Simulation summary

Within MACE-MPA-0 (machine-learned potential), In2GaN2As (Imm2, orthorhombic) is found to have a volume of 18.0 Å³ per atom.

Cd2Zn3SeTe4 (R3m, rhombohedral) was studied in PET-MAD-S 1.6+D3(BJ) (machine-learned potential), where its volume equals 29.3 Å³ per atom.

When Sn (Fd-3m) is measured, the volume is 34.19 Å³/atom (diffraction). α-Sn (Fd-3m) was studied in PBE+SOC, where its volume equals 37.3 Å³ per atom.

Within PBE, the strontium cadmium zinc arsenide SrCdZnAs2 (P3m1, trigonal) (+3% biaxial strain in the (0001) plane) is found to have a volume of 26.1 Å³ per atom.

Within r2SCAN+D3(BJ), the tin platinum sulfide SnPtS4 (P3m1, trigonal) is found to have a volume of 21.1 Å³ per atom.

In the lab, H2CdO2 (Cm) shows a volume of 9.85 Å³/atom (diffraction). Within LDA, H2CdO2 (P-3m1) is found to have a volume of 9.3 Å³ per atom.

the iridium zinc silicide Ir2ZnSi2 (P-3m1, trigonal) (+1.5% biaxial strain in the (0001) plane) was studied in PBE, where its volume equals 15.1 Å³ per atom.

When unstrained GeTe (Fm-3m) is measured, the volume is 27.27 Å³/atom (diffraction). alpha-GeTe (R3m) (+1.5% biaxial strain in the (0001) plane) was studied in PBE, where its volume equals 28.4 Å³ per atom.